{"formula": "Ba2MnMoO6", "sg": "Fm-3m, No. 225", "case": "+4.5% biaxial strain parallel to (001)", "xc": "rSCAN", "largest spin moment on one atom [μB]": 4.115, "experiment": "Ba2MnMoO6 (Fm-3m): ordered moment 3.87 μB (for Mn, in a non-collinear model, at 1.5 K, by neutron diffraction, on a powder)"}
{"formula": "scheelite-type KO4Ru", "xc": "HSE06", "largest spin moment on one atom [μB]": 0.535, "experiment": "ordered moment 0.57 μB (for Ru, estimated from a single weak magnetic reflection, at 3.5 K, by neutron diffraction, on a powder)"}
{"formula": "Li2MnO7Ta2", "sg": "Cmcm, No. 63", "xc": "PBE+U", "largest spin moment on one atom [μB]": 4.630}
{"formula": "ErNbO4", "sg": "I-4m2, No. 119", "xc": "PBE", "largest spin moment on one atom [μB]": 2.865}
{"formula": "CdCl4Mn", "case": "freestanding sheet, uniaxially strained in-plane by -1%, normal to a shortest lattice vector", "xc": "PBE+U", "largest spin moment on one atom [μB]": 4.642}
{"formula": "HLiO10P3V", "sg": "C2, No. 5", "xc": "r²SCAN", "largest spin moment on one atom [μB]": 1.526}
{"formula": "Co3EuSn2", "sg": "P6/mmm, No. 191", "xc": "PBE+U", "largest spin moment on one atom [μB]": 6.760}
{"formula": "ReAg2Cl6", "sg": "R-3", "case": "-2.4% biaxial strain in the (0001) plane", "xc": "MS2", "largest spin moment on one atom [μB]": 2.301}
{"formula": "Pb2FeTaO6", "sg": "Fm-3m", "case": "spins alternating (111) planes", "xc": "PBEsol", "largest spin moment on one atom [μB]": 3.761, "energy relative to the ferromagnetic start [meV per Fe atom]": -113.0, "experiment": "Pb2FeTaO6 (alloy, R3m): ordered moment 3.08 μB (for Fe, 10 K, neutron powder diffraction)"}
{"formula": "Li2Mn3NiO8", "sg": "R-3m, No. 166", "xc": "PBE", "remark": "not the ground state", "largest spin moment on one atom [μB]": 2.445, "experiment": "LiNi0.5Mn1.5O4 (cation-ordered cubic spinel, P4332): ordered moment 2.8 μB (for Mn, 5 K, neutron powder diffraction)"}
{"formula": "CrNiO3", "sg": "R-3, No. 148", "xc": "PBE+U", "largest spin moment on one atom [μB]": 2.680}
{"formula": "AsClV", "sg": "Amm2, No. 38", "case": "-4.5% biaxial strain parallel to (100)", "xc": "vdW-DF", "remark": "doubtful", "largest spin moment on one atom [μB]": 0.630}
{"formula": "CaCo3Ga8Lu2", "sg": "Immm, No. 71", "xc": "PBE", "largest spin moment on one atom [μB]": 0.010}
{"formula": "As2EuNi2", "sg": "I4/mmm, No. 139", "case": "+1.6% biaxial strain parallel to (001)", "xc": "PBE", "largest spin moment on one atom [μB]": 6.479, "energy relative to the unstrained cell [meV/atom]": 3.538, "mean in-plane stress, positive in tension [GPa]": 2.185}
{"formula": "Ga4Mn", "sg": "Im-3m, No. 229", "xc": "LDA", "largest spin moment on one atom [μB]": 0.831, "experiment": "ordered moment 0.8 μB (cubic PtHg4 type, for Mn, 1.5 K, neutron powder diffraction)"}
{"formula": "TiBr3", "case": "sheet, +1.5% biaxial strain in its plane", "xc": "PBEsol", "largest spin moment on one atom [μB]": 0.749, "energy relative to the unstrained cell [meV/atom]": 1.181, "mean in-plane stress, positive in tension [N/m]": 0.379}
{"formula": "LaMn2NaO6", "sg": "P4/mmm, No. 123", "case": "ferromagnetic configuration", "xc": "LDA", "largest spin moment on one atom [μB]": 2.268}
{"formula": "FeO4V", "sg": "Cmcm, No. 63", "case": "[010]–[001] shear strain: +1.5%", "xc": "PBEsol", "largest spin moment on one atom [μB]": 3.849, "energy relative to the unstrained cell [meV/atom]": 0.520, "shear stress [GPa]": 0.940, "experiment": "unstrained FeO4V (P-1): ordered moment 4.51 μB (for Fe, the largest of three sites, along the ellipse's major axis, at 2 K, by neutron diffraction)"}
{"formula": "HfMn2P", "sg": "I41/amd, No. 141", "xc": "PBE", "largest spin moment on one atom [μB]": 0.000}
{"formula": "Co2CsF9K2", "sg": "P63/mmc, No. 194", "xc": "r²SCAN", "largest spin moment on one atom [μB]": 3.190}
{"formula": "CrCuO10V3", "sg": "C2/m, No. 12", "xc": "PBE+U", "largest spin moment on one atom [μB]": 2.460}
{"formula": "FePS3", "sg": "C2/m", "case": "+1.5% biaxial strain in the (001) plane", "xc": "HSEsol", "largest spin moment on one atom [μB]": 3.571, "experiment": "unstrained FePS3 (monoclinic layered, C2/m): ordered moment 4.52 μB (single crystal, for Fe, 2 K, single-crystal neutron diffraction)"}
{"formula": "AlMo4Se8", "sg": "F-43m, No. 216", "case": "starting from the F-43m structure", "xc": "PBE", "largest spin moment on one atom [μB]": 0.205}
{"formula": "ClMn2P", "sg": "P4mm, No. 99", "case": "fixed Mn2AsCl cell", "xc": "vdW-DF-cx", "remark": "doubtful: it relaxed to a cell whose proportions differ from the given one's by over 8%", "largest spin moment on one atom [μB]": 3.740}
{"formula": "CoO4S", "sg": "Cmcm, No. 63", "case": "at 1.5 GPa", "xc": "PBE", "largest spin moment on one atom [μB]": 2.488, "experiment": "CoO4S (CrVO4 type, Cmcm) at ambient pressure: ordered moment 3.3 μB (for Co)"}
{"formula": "NiPS3", "sg": "C2/m, No. 12", "case": "[010]–[001] shear strain: +3.6%", "xc": "rev-vdW-DF2", "largest spin moment on one atom [μB]": 1.036, "energy relative to the unstrained cell [meV/atom]": 0.929, "shear stress [GPa]": 0.450, "experiment": "unstrained NiPS3 (monoclinic layered honeycomb, C2/m): ordered moment 1.05 μB (for Ni, quoted from earlier experiment)"}
{"formula": "Cr8K2O17Rb", "sg": "Cm, No. 8", "xc": "PBE+U", "largest spin moment on one atom [μB]": 2.810}
{"formula": "La3Ni20P6", "sg": "Fm-3m, No. 225", "xc": "PBE", "largest spin moment on one atom [μB]": 0.000}
{"formula": "CrKS2", "sg": "R-3m, No. 166", "case": "opposite spins on successive (10-10) layers", "xc": "PBE", "largest spin moment on one atom [μB]": 2.831, "energy relative to the ferromagnetic start [meV per Cr atom]": 40.63, "experiment": "CrKS2 (R-3m): ordered moment 3.04 μB (for Cr, by neutron scattering)"}
{"formula": "Na4Tl2Fe3O6", "sg": "C2/c", "xc": "PBE+U", "largest spin moment on one atom [μB]": 3.690}
{"formula": "MnSe2O6", "sg": "P21/c", "case": "+3% uniaxial strain along [001]", "xc": "r²SCAN", "largest spin moment on one atom [μB]": 2.822, "energy relative to the unstrained cell [meV/atom]": 1.789, "uniaxial stress, positive in tension [GPa]": 1.546}
{"formula": "YFe4Co2Sn6", "sg": "Immm", "xc": "PBE", "largest spin moment on one atom [μB]": 2.250}